Simulation summary

rhombohedral RbAsF$_6$ (rubidium hexafluoroarsenate) [R$\bar{3}$] was studied in r2SCAN, of the electrons alone, at long wavelengths, where its optical index n equals 1.403 and its n$_{max}$ − n$_{min}$ equals 0.011.

Within r2SCAN, of the electrons alone, trigonal LuCuTeSe [P3m1] is found to have an optical index n of 3.185 and a n$_{max}$ − n$_{min}$ of 0.160.

cubic KBF$_4$ (potassium tetrafluoroborate) [F$\bar{4}$3m] was studied in r2SCAN, of the electrons alone, at long wavelengths, where its optical index n equals 1.306 and its n$_{max}$ − n$_{min}$ equals 0.000. Experiment gives KBF4 (Pnma) a size of the birefringence of 0.001. Experiment gives KBF4 (avogadrite, Pnma) a refractive index of 1.3 (at 589 nm).

tetragonal NaAlO$_2$ (sodium aluminate) [I$\bar{4}$2d] was studied in r2SCAN, of the electrons alone, at long wavelengths, where its optical index n equals 1.588 and its n$_{max}$ − n$_{min}$ equals 0.026. Measurements on NaAlO2 (Pna21) find a refractive index of 1.566 (at 589 nm).

orthorhombic Ca$_5$Al$_2$Sb$_6$ [Pbam] was studied in r2SCAN, of the electrons alone, at long wavelengths, where its optical index n equals 3.417 and its n$_{max}$ − n$_{min}$ equals 0.325.

Within r2SCAN, of the electrons alone, at long wavelengths, monoclinic Cs$_6$W$_2$MoO$_{12}$ [C2/m] is found to have an optical index n of 1.638 and a n$_{max}$ − n$_{min}$ of 0.028.

zircon-type thorium germanate was studied in r2SCAN, of the electrons alone, at long wavelengths, where its optical index n equals 1.930 and its n$_{max}$ − n$_{min}$ equals 0.077. Measurements on it find a refractive index of 1.954 (at 589 nm, along c, polarizing microscope).

rutile germanium dioxide [P4$_2$/mnm] was studied in r2SCAN, of the electrons alone, at long wavelengths, where its optical index n equals 2.012 and its n$_{max}$ − n$_{min}$ equals 0.081. Experimentally, it has a refractive index of 2.016 (crystalline, 6-coordinated Ge, at 589 nm, mean over crystal directions if anisotropic). Experimentally, GeO2 (hexagonal, P3121) has a size of the birefringence of 0.04.

Within r2SCAN, of the electrons alone, at long wavelengths, cubic MgTiF$_6$ (magnesium hexafluorotitanate) [Fm$\bar{3}$m] is found to have an optical index n of 1.460 and a n$_{max}$ − n$_{min}$ of 0.000.

Within r2SCAN, of the electrons alone, at long wavelengths, SrHfN2 [P4/nmm] is found to have an optical index n of 2.446 and a n$_{max}$ − n$_{min}$ of 0.037.

CsLiHfTe3 [Cmcm] was studied in r2SCAN, of the electrons alone, where its optical index n equals 2.873 and its n$_{max}$ − n$_{min}$ equals 1.020.

Y2Ti3WO12 [P21/c] was studied in r2SCAN, of the electrons alone, at long wavelengths, where its optical index n equals 2.331 and its n$_{max}$ − n$_{min}$ equals 0.184.

rhombohedral K$_2$ScReO$_6$ [R$\bar{3}$m] was studied in r2SCAN, of the electrons alone, at long wavelengths, where its optical index n equals 2.082 and its n$_{max}$ − n$_{min}$ equals 0.161.

Within r2SCAN, of the electrons alone, at long wavelengths, Li3ScBr6 [C2/m] is found to have an optical index n of 1.849 and a n$_{max}$ − n$_{min}$ of 0.079.

Within r2SCAN, of the electrons alone, at long wavelengths, orthorhombic AcTaO$_4$ [Cmc2$_1$] is found to have an optical index n of 2.128 and a n$_{max}$ − n$_{min}$ of 0.067.

trigonal LiLu$_2$O$_2$N [P$\bar{3}$m1] was studied in r2SCAN, of the electrons alone, at long wavelengths, where its optical index n equals 2.226 and its n$_{max}$ − n$_{min}$ equals 0.310.